Calculated properties

| Compound | Space group | Functional | Remark | Result | observed |
|---|---|---|---|---|---|
| Lu3Pt2NiBi3 | Imm2, orthorhombic | PBEsol | doubtful | Voigt–Reuss–Hill shear modulus 46.82 GPa; polycrystalline Young's modulus (Hill) 121.7 GPa; ν (Hill average) 0.299; polycrystalline longitudinal sound velocity 3.550 km s⁻¹; shear sound speed (polycrystalline) 1.900 km s⁻¹; θD^el 222.9 K | - |
| In4GaP3Sb2 | R3m, rhombohedral | PBEsol | - | Voigt–Reuss–Hill shear modulus 24.20 GPa; polycrystalline Young's modulus (Hill) 63.25 GPa; elastic stiffness constant C11 86.30 GPa; elastic stiffness constant C12 39.54 GPa; elastic stiffness constant C13 33.20 GPa; elastic stiffness constant C33 107.3 GPa | - |
| PtAu | P4/mmm, tetragonal | r2SCAN | - | Voigt–Reuss–Hill shear modulus 34.76 GPa; polycrystalline Young's modulus (Hill) 98.74 GPa; mixing energy relative to Pt and Au in the Fm-3m structure 79.49 meV per atom; ν (Hill average) 0.420; polycrystalline longitudinal sound velocity 3.571 km s⁻¹; shear sound speed (polycrystalline) 1.323 km s⁻¹ | - |
| zinc-blende GaSb | - | PBEsol | - | Voigt–Reuss–Hill shear modulus 30.45 GPa; polycrystalline Young's modulus (Hill) 76.16 GPa; elastic stiffness constant C11 79.52 GPa; elastic stiffness constant C12 36.64 GPa; elastic stiffness constant C44 38.51 GPa; ν (Hill average) 0.251 | shear modulus 34.2 GPa (isotropic average of measured elastic constants), Young's modulus 85 GPa (polycrystal, 298 K), C11 88.39 GPa (298 K, ultrasonic wave velocities), C12 40 GPa, C44 43.4 GPa, Poisson's ratio 0.248 (isotropic average of measured elastic constants) |